Calculated properties

According to PBEsol, GeSi3 in R3m (+1.2% uniaxial strain along [0001]) has a unit-cell edge length a of 3.873 Å, a lattice constant c of 76.89 Å, a density of 3.130 g/cm^3, a ⟨dNN⟩ of 2.372 Å, a shortest Si nearest-neighbour distance of 2.360 Å and a largest Si–ligand distance in the first coordination shell of 2.420 Å. At the PBEsol level, Co8CuNbTi2 in Pmm2 (-1% biaxial strain in the (001) plane) shows a volume of 11 Å³/atom. At the PET-OMat-S (machine-learned potential) level, Au3INRb in P3m1 shows a volume of 31 Å³/atom. According to PET-OMAD-S (machine-learned potential), NbW2Si6 in C222 (+1% uniaxial strain along [100]) has a volume of 14 Å³/atom. At the r2SCAN level, Mo2S8SnTi in C2/m (+1.6% biaxial strain in the (001) plane) shows a volume of 21 Å³/atom. At the PBE level, Se10Ta3V in Cm shows a formation energy per atom of -0.3 eV atom⁻¹. According to PBEsol, an atomically thin sheet of LaLuTe6 (+1.2% biaxial strain in its plane) (remark: doubtful) has a work function φ of 5.0 eV. As measured, TiC (Fm-3m) has a volume of 10.13 Å³/atom (diffraction). At the PBE level, cubic titanium(IV) carbide shows a volume of 10 Å³/atom.